| compound | space group | case | method | remark | result | experiment |
|---|---|---|---|---|---|---|
| C14 SrMg2 | P63/mmc | on the lattice of BaMg2 | LDA | without LO-TO splitting | highest-frequency Γ mode without LO–TO splitting 224 cm⁻¹ | - |
| NaAgClI | P4/mmm | - | MACE-MPA-0 (machine-learned potential) | - | average volume per atom 27.8 Å³/atom | - |
| Ti3Si3N8 | P-6 | - | PET-OMAD-S+D3(BJ) (machine-learned potential) | - | Hill shear modulus 47.40 GPa; Young's modulus (Voigt–Reuss–Hill average) 130.5 GPa; C11 226.5 GPa; C12 160.6 GPa; C13 118.2 GPa; C33 356.1 GPa | - |
| orthorhombic SnSe | #62 | - | r²SCAN+rVV10 | doubtful | theoretical band gap 0.90 eV | band gap 0.9 eV (Pnma, indirect) |
| Bi2InAg | #71 | biaxial ε∥ = -2%, (001) plane | PBE | - | maximum first-shell bond length around bismuth 3.470 Å; out-of-plane strain normal to (001) 2.687 % | - |
| beta-InSe | - | -4.5% (0001) biaxial strain, out-of-plane dimension fixed | r²SCAN+D3(BJ)-ATM | without LO-TO splitting | highest-frequency Γ mode without LO–TO splitting 248 cm⁻¹ | unstrained InSe (P63/mmc): highest zone-centre phonon 227 cm⁻¹ (micro-Raman at room temperature) |
| SbAlNP | #156 | - | LDA | without LO-TO splitting | highest-frequency Γ mode without LO–TO splitting 610 cm⁻¹ | - |
| ordered Rb0.5Li0.5F | #15 | under uniaxial strain of +2% in the [100] direction, other dimensions fixed | HSE06@PBE | - | theoretical band gap 8.53 eV | - |